Simulation summary

With r2SCAN meta-GGA, we obtain for Y$_4$Pd$_{12}$P [Im-3m, No. 229] an atomic volume of 17.2 Å³ per atom.
Calculations on aspartic acid (C$_4$H$_7$NO$_4$) [C2/c, No. 15] with r2SCAN+rVV10 yield an atomic volume of 7.9 Å³ per atom. Measurements on it find a volume of 8.40 Å³/atom (293 K, diffraction).
With r2SCAN+rVV10, we obtain for KSr$_3$Br$_7$ [Cmcm, No. 63] an atomic volume of 36.1 Å³ per atom.
Calculations on C15H14F2N2Si [P-1] with r2SCAN+rVV10 yield an atomic volume of 9.5 Å³ per atom.
Calculations on ScMg$_2$Rh$_5$P$_2$ [P4/mbm, No. 127] with r2SCAN meta-GGA yield an atomic volume of 15.1 Å³ per atom.
Calculations on CsS8Ta4 [R-3m] with r2SCAN+rVV10 yield an atomic volume of 26.6 Å³ per atom.
Calculations on Ti$_4$AuGeN$_2$ [P-6m2, No. 187] with r2SCAN meta-GGA yield an atomic volume of 13.0 Å³ per atom.
Calculations on Sr$_2$Au$_4$SnSi$_3$ [P-4m2, No. 115] with r2SCAN meta-GGA yield an atomic volume of 21.2 Å³ per atom.